Benchmark for Cr2TeO6 (P42/mnm)

Thermal expansion at 300 K. Calculations give 4.2 10⁻⁶/K with r2SCAN+U, quasi-harmonic to first order, 5.2 10⁻⁶/K with DFT (PBEsol), 4.3 10⁻⁶/K with r2SCAN+U and 5.1 10⁻⁶/K with PBEsol, quasi-harmonic to first order. Experiment gives 4.79 10⁻⁶/K (powder, 295 to 973 K, high-temperature X-ray diffraction in vacuum).

Lattice constant c. Calculations give 9.019 Å with hybrid DFT (HSE06) and 9.185 Å with PBE+U. Experiment gives 8.995 Å (4 K, neutron powder diffraction) and 9.014 Å (trirutile).

Lattice constant a. Calculations give 4.542 Å with hybrid DFT (HSE06) and 4.63 Å with PBE+U. Experiment gives 4.545 Å (4 K, neutron powder diffraction).

Volume. Calculations give 10.43 Å³/atom with r2SCAN+U, 10.94 Å³/atom with PBE+U, 10.4 Å³/atom with DFT (r2SCAN), 10.36 Å³/atom with r2SCAN+U+rVV10, 10.33 Å³/atom with hybrid DFT (HSE06), 10.94 Å³/atom with SevenNet-l3i5 (machine-learned potential), 10.32 Å³/atom with r2SCAN+rVV10 and 10.71 Å³/atom with DFT (PBE). Experiment gives 10.35 Å³/atom (diffraction).